DFT results

α-quartz germanium(IV) oxide was studied in MS2, where its conduction-band effective mass equals 0.40 m0.
Within MACE-MPA-0 (machine-learned potential), S4Sn3Te2 (P3m1) (remark: doubtful: it includes the strain energy of another functional's geometry) is found to have an enthalpy of formation of -0.2 eV atom⁻¹.
Within r2SCAN+rVV10, the (100) surface of Sr2MgB2O6 (C2/m) (8.0 Å film) is found to have an ionization potential of 4.7 eV.
Within GGA-PBEsol, a neutral Ba-site vacancy (VBa) in 2H-barium cobaltate (30 atoms/cell) is found to have a mean outward relaxation of the nearest neighbours around the defect of 0.052 angstrom and a maximum change in position of a host atom of 0.088 angstrom.
tetragonal indium(II) telluride (I4/mcm) was studied in SevenNet-l3i5 (machine-learned potential), where its mean atomic volume equals 34 Å³/atom. Experiment gives InTe (Fm-3m) a volume of 29.22 Å³/atom (diffraction).
Within GGA-PBE, Ge3Hf4O16Si (P-43m) is found to have a mean atomic volume of 25 Å³/atom.
a (10-10)-oriented NiAs-type nickel bismuthide surface (P63/mmc) (thickness t = 7.1 Å) was studied in GGA-PBEsol, where its surface energy equals 0.9 J/m^2.
tungsten hafnium selenide (WHf3Se8) (Pmm2) was studied in DFT-LDA, where its density of states within about 0.4 eV of the Fermi energy equals 0.452 states/eV per atom.
The (100) surface of Ga5PAs2Sb2 (Imm2) (6.3 Å film) was studied in GGA-PBE, where its CBM depth below vacuum equals 4.6 eV.
ZrTiSi4 (Amm2) was studied in rVV10, where its calculated band gap equals 0.0 eV.
Within AM05, a neutral Al-on-In antisite defect (AlIn) in AlAsInP (P3m1) (36-atom supercell, elemental reference states) (remark: doubtful: it includes the strain energy of another functional's geometry) is found to have a formation enthalpy of -0.7 eV.
Ta2CSe (P-6m2) was studied in GGA-PBE, where its calculated band gap equals 0.0 eV.
In2B2AsP3 (Fmm2) was studied in GGA-PBE, where its crystallographic density Dx equals 4.647 g/cm³, its average nearest-neighbor distance equals 2.197 angstrom, its length of lattice vector a equals 7.226 angstrom, its cell parameter along the b axis equals 7.329 angstrom, its c-axis lattice parameter equals 11.31 angstrom and its average bond length from As to its 2 closest atoms equals 2.212 angstrom.
A sheet of MoS2Se2W (Cm) (1-layer-thick film) was studied in PBE+D3(BJ) (remark: doubtful), where its conduction-band effective mass equals 0.51 m0.
The (110) surface of B2 LuAu (Pm-3m) (20.0 Å film) was studied in GGA-PBE, where its density of states within about 0.2 eV of the Fermi energy equals 0.574 states/eV per atom.
Within HSE06 hybrid DFT, a (100)-oriented Se2Sn3Te surface (Immm) (thickness t = 4.4 Å) is found to have an ionization potential of 4.8 eV.